{"formula": "NaLiTi4O8", "sg": "F-43m, cubic", "xc": "AM05", "remark": "doubtful: it includes the strain energy of another functional's geometry", "formation energy [eV per atom]": -2.95}
{"formula": "CoCu2", "sg": "P-3m1, trigonal", "xc": "PET-OMat-S (machine-learned potential)", "formation energy [eV per atom]": 0.10}
{"formula": "Ga2PSb", "sg": "P-4m2, tetragonal", "xc": "PBE+D4", "formation energy [eV per atom]": -0.19}
{"formula": "Ga3PAs2", "sg": "P63mc", "xc": "PBEsol", "formation energy [eV per atom]": -0.33}
{"formula": "In2BPAs2", "sg": "I-4m2", "xc": "PET-OMat-S+D3(BJ) (machine-learned potential)", "formation energy [eV per atom]": 0.12}
{"formula": "A15 V3Si", "sg": "Pm-3n", "experiment": "formation enthalpy -0.4 eV/atom (298 K)", "xc": "SevenNet-0 (machine-learned potential)", "formation energy [eV per atom]": -0.47}
{"formula": "Ca2TeSe", "sg": "P4/mmm, tetragonal", "xc": "MACE-MPA-0 (machine-learned potential)", "formation energy [eV per atom]": -1.83}
{"formula": "TiAl", "sg": "Pnma, orthorhombic", "experiment": "TiAl (P4/mmm): formation enthalpy -72.81 kJ/mol", "xc": "r2SCAN", "formation energy [eV per atom]": -0.43}
{"formula": "CdAc4HgGe2", "sg": "R-3m, rhombohedral", "xc": "optB86b-vdW", "remark": "doubtful: it includes the strain energy of another functional's geometry", "formation energy [eV per atom]": -0.51}
{"formula": "PdTaNbTe6", "case": "two-dimensional structure", "xc": "rVV10", "remark": "doubtful: it includes the strain energy of another functional's geometry", "formation energy [eV per atom]": -0.10}
{"formula": "BiScO3", "sg": "Pmm2, orthorhombic", "xc": "PBE", "formation energy [eV per atom]": -2.20}
{"formula": "Ca2BiTaO6", "sg": "Pmm2", "xc": "PBE", "formation energy [eV per atom]": -2.41}
{"formula": "GeSiO3", "sg": "Amm2", "xc": "PBEsol", "formation energy [eV per atom]": -1.91}
{"formula": "AuAgPdSn", "sg": "P3m1, trigonal", "xc": "PBEsol", "formation energy [eV per atom]": 0.08}
{"formula": "IrPdSi2", "sg": "Pmm2, orthorhombic", "xc": "PBEsol", "formation energy [eV per atom]": -0.60}
{"formula": "In3GaNAs3", "sg": "Pmm2", "xc": "PBEsol+D3", "remark": "doubtful: it includes the strain energy of another functional's geometry", "formation energy [eV per atom]": -0.07}
{"formula": "cubic SrSnO3", "sg": "Pm-3m, cubic", "xc": "RPBE", "remark": "doubtful: it includes the strain energy of another functional's geometry", "formation energy [eV per atom]": -1.93}
{"formula": "AsSbSeTe2", "sg": "Cm, monoclinic", "xc": "PBEsol", "formation energy [eV per atom]": -0.10}
{"formula": "Cs2Zn3N2Te", "sg": "P6/mmm, hexagonal", "xc": "PBE+D3", "remark": "doubtful: it includes the strain energy of another functional's geometry", "formation energy [eV per atom]": -0.13}
{"formula": "K3NbO8", "sg": "I-42m, tetragonal", "xc": "PBEsol", "remark": "doubtful: it includes the strain energy of another functional's geometry", "formation energy [eV per atom]": -1.45}
{"formula": "cubic perovskite PbTiO3", "experiment": "PbTiO3 (P4mm): formation enthalpy -1195 kJ/mol (298 K)", "xc": "PBEsol", "formation energy [eV per atom]": -2.39}
{"formula": "InGaAl2P4", "sg": "Cm, monoclinic", "xc": "PBE", "formation energy [eV per atom]": -0.46}
{"formula": "KEuHfMoO6", "sg": "F-43m, cubic", "xc": "LAK", "remark": "doubtful: it includes the strain energy of another functional's geometry", "formation energy [eV per atom]": -2.98}
{"formula": "ZrSi", "sg": "Cmmm, orthorhombic", "experiment": "ZrSi (phase not stated): formation enthalpy -155 kJ/mol (298 K)", "xc": "PBEsol", "formation energy [eV per atom]": -0.64}